Calculated properties

Nb₂In in I4/mmm; PET-OMAD-S (machine-learned potential); volume: 19 Å³/atom
LuInCl₆ in C2/c; HSE06+D3; volume: 29 Å³/atom
PbHgTe₂ in C2/m, biaxially strained by -0.8% in the (010) plane; DFT-PBEsol; volume: 30 Å³/atom
Cs₂NbI₆ in Fm3̄m, biaxially strained by +1.2% in the (110) plane; PET-OMAD-S (machine-learned potential); volume: 41 Å³/atom
CoRhCl6 in R-3, at 12 GPa; MACE-MPA-0 (machine-learned potential); volume: 17 Å³/atom
Ac₂HfN₂Se₂ in I4/mmm; revTPSS; volume: 21 Å³/atom
Mo₃SSe₅ in Cm, biaxially strained by +0.75% in the (001) plane; r2SCAN+D3(BJ); volume: 20 Å³/atom
IrSi in P21/c, +1.2% biaxial strain in the (001) plane; DFT-r2SCAN; volume: 14 Å³/atom [expt.: unstrained IrSi (Pnma): volume = 13.99 Å³/atom (diffraction)]
Ba₃HfMn₂O₉ in P3̄m1; PET-OMat-S (machine-learned potential); volume: 13 Å³/atom
YNb₂Al₄ in I4/mmm; MACE-MPA-0 (machine-learned potential); volume: 19 Å³/atom
carbon dioxide in Pbcn; rVV10 (remark: doubtful: two programs disagree under rVV10); volume: 14 Å³/atom [expt.: CO2 (Pa-3): volume = 14.82 Å³/atom (150 K, diffraction)]
Sn₃CGe₂ in P4̄m2, uniaxial [001] strain of -0.75%; DFT-PBEsol; volume: 24 Å³/atom